We ran r2SCAN meta-GGA on Li6 O6 Rb1 Ta1 [R-3m] and found that its bulk modulus is 102 GPa.
When Y$_4$PtSe$_3$ [Cmcm] is calculated with HSE06 hybrid DFT, the calculated band gap is 0.0 eV.
When Zr$_2$CTe [R3m] is calculated with r2SCAN meta-GGA, the energy of formation is -1.0 eV/atom.
When the (112) surface of W5Si3 [I4/mcm] is calculated with r2SCAN+rVV10, the work function is 4.6 eV.
When Li$_4$Bi$_2$O$_5$ [P$\bar{1}$] is calculated with r2SCAN meta-GGA, the density is 6.15 g/cm³, the energy above competing phases is 29 meV/atom and the cohesive energy is 3.97 eV/atom.
We ran r2SCAN+rVV10 on defect chalcopyrite HgGa$_2$S$_4$ and found that its bulk modulus is 46 GPa. In experiments on it, the bulk modulus is 48.1 GPa (defect chalcopyrite, powder, high-pressure experiment).
When Ba$_4$SnS$_5$ [R$\bar{3}$m] is calculated with r2SCAN+rVV10, the shear modulus is 26 GPa and the Young's modulus is 66 GPa.
When BaAg7Cl12 [Im-3] is calculated with r2SCAN+rVV10, the calculated band gap is 0.0 eV.
We ran HSE06 hybrid DFT on Ba$_6$ZrO$_8$ [I4/mmm] and found that its calculated least direct gap is 3.49 eV and its calculated band gap with spin-orbit coupling is 3.46 eV.
We ran r2SCAN meta-GGA on the HfPdSi(001) surface [Pnma] and found that its work function is 4.3 eV.
When CaMgGe [Pnma] is calculated with r2SCAN meta-GGA, the energy of formation is -0.7 eV/atom.
When Rb2SnTe5 [I4/mcm] is calculated with HSE06 hybrid DFT, the calculated least direct gap is 1.09 eV.
We ran r2SCAN meta-GGA on Zr4NbC5 [C2/m] and found that its net moment is 0.0 μB/atom.
When TlNb$_6$Te$_8$ [P$\bar{3}$] is calculated with r2SCAN meta-GGA, the bulk modulus is 68 GPa.
We ran r2SCAN+rVV10 on Ba2MgBr6 [P21/c] and found that its energy of formation is -2.3 eV/atom.
When BaMg$_6$Si$_2$ [P4/mmm] is calculated with r2SCAN meta-GGA, the shear modulus is 36 GPa and the Young's modulus is 85 GPa.